Simulation summary

L12 AuAg3 (Pm-3m) | DFT (PBEsol) | volume: 17 Å³/atom
orthorhombic Co2PtPd (Cmmm, orthorhombic), -2% uniaxial strain parallel to [001] | PET-OMat-S (machine-learned potential) | volume: 13 Å³/atom
HfRhGe (P-62m), +2% uniaxial strain along [0001] | MACE-MPA-0 (machine-learned potential) | volume: 17 Å³/atom
tetragonal BaPb2Sn3O9 (P4/mmm, tetragonal) | DFT-LDA | volume: 13 Å³/atom
wurtzite CdS, biaxially strained by -2.4% in the (0001) plane | WC | volume: 24 Å³/atom [experiment: unstrained CdS (P63mc): volume 25.12 Å³/atom (diffraction)]
trigonal K3NaCr2O8 (P-3m1, trigonal), P = 6 GPa | DFT (PBE) | volume: 14 Å³/atom [experiment: K3NaCr2O8 (P-3m1) at ambient pressure: volume 15.96 Å³/atom (diffraction)]
monoclinic Ag2In3 (C2/m, monoclinic), P = 0.5 GPa | vdW-DF-C09 | volume: 21 Å³/atom
tetragonal HfSiO4 (I-4m2, tetragonal) | DFT (PBEsol) | volume: 11 Å³/atom [experiment: HfSiO4 (I41/amd): volume 10.73 Å³/atom (diffraction)]
tetragonal Zn3Sb2 (P42/nmc, tetragonal) | r2SCAN meta-GGA | volume: 25 Å³/atom
rhombohedral Nb2Si3C5 (R3m, rhombohedral), P = 6 GPa | DFT-LDA | volume: 11 Å³/atom
double perovskite Ba2FeMoO6, +1.5% uniaxial strain parallel to [111] | DFT (PBEsol) | volume: 13 Å³/atom [experiment: unstrained Ba2FeMoO6 (Fm-3m): volume 13.13 Å³/atom (diffraction)]
monoclinic NiSnNb2O8 (C2/m, monoclinic) | DFT (PBE) | volume: 14 Å³/atom
HfTa2NbO8 (Imm2) | MACE-MPA-0 (machine-learned potential) | volume: 12 Å³/atom
cubic LiIn (Fd-3m, cubic) | SevenNet-l3i5 (machine-learned potential) | volume: 21 Å³/atom [experiment: volume 19.53 Å³/atom (diffraction)]
monoclinic CdMnSeTe (Cm, monoclinic) | SevenNet-l3i5 (machine-learned potential) | volume: 31 Å³/atom
tetragonal BiOCl, P = 4 GPa | PBE+D3(BJ) | volume: 18 Å³/atom [experiment: BiOCl (P4/nmm) at ambient pressure: volume 18.52 Å³/atom (diffraction)]
tetragonal V2Se8I (I422, tetragonal), +0.75% uniaxial strain parallel to [110] | RPBE | volume: 29 Å³/atom
Pb2ZrSnO6 (P4mm), -3.6% uniaxial strain along [001] | DFT (PBEsol) | volume: 14 Å³/atom
rhombohedral GeTe, biaxially strained by +1% in the (0001) plane | DFT (PBEsol) | volume: 26 Å³/atom [experiment: unstrained GeTe (Fm-3m): volume 26.81 Å³/atom (diffraction)]
rhombohedral InSb3S6 (R3m, rhombohedral) | PBE+D3(BJ) | volume: 23 Å³/atom
rhombohedral SrSc2NbO6 (R32, rhombohedral) | MACE-MPA-0 (machine-learned potential) | volume: 13 Å³/atom
rhombohedral PbZnSSe (R3m, rhombohedral) | WC | volume: 27 Å³/atom
trigonal CdZn5S6 (P3m1, trigonal), biaxially strained by +3% in the (0001) plane | PET-OMat-S (machine-learned potential) | volume: 22 Å³/atom
rhombohedral In3ScO6 (R32, rhombohedral) | DFT (PBE) | volume: 13 Å³/atom
10H-ZnS (P63mc, hexagonal) | Stillinger-Weber (force field) | volume: 20 Å³/atom [experiment: volume 19.76 Å³/atom (10-layer polytype, diffraction)]
tetragonal Cu2ZnTiS4 (I-42m, tetragonal) | rev-vdW-DF2 | volume: 19 Å³/atom
monoclinic Mn3Ag2GaO8 (P2/c, monoclinic) | PBE+U | volume: 12 Å³/atom
trigonal CdAs2O6 (P-31m, trigonal), biaxially strained by +1% in the (0001) plane | DFT (PBEsol) | volume: 11 Å³/atom [experiment: unstrained CdAs2O6 (P-31m): volume 10.91 Å³/atom (293 K, diffraction)]
monoclinic Cs2CdZnO3 (Pc, monoclinic), biaxially strained by +2% in the (100) plane | DFT (PBEsol) | volume: 19 Å³/atom
monoclinic ScBiO3 (Cc, monoclinic) | DFT (PBEsol) | volume: 14 Å³/atom [experiment: ScBiO3 (C2): volume 13.73 Å³/atom (diffraction)]
RuRh (R-3m) | DFT (PBE) | volume: 14 Å³/atom
rhombohedral La2TiBiO6 (R3, rhombohedral), P = 2 GPa | MACE-MPA-0+D3(BJ) (machine-learned potential) | volume: 15 Å³/atom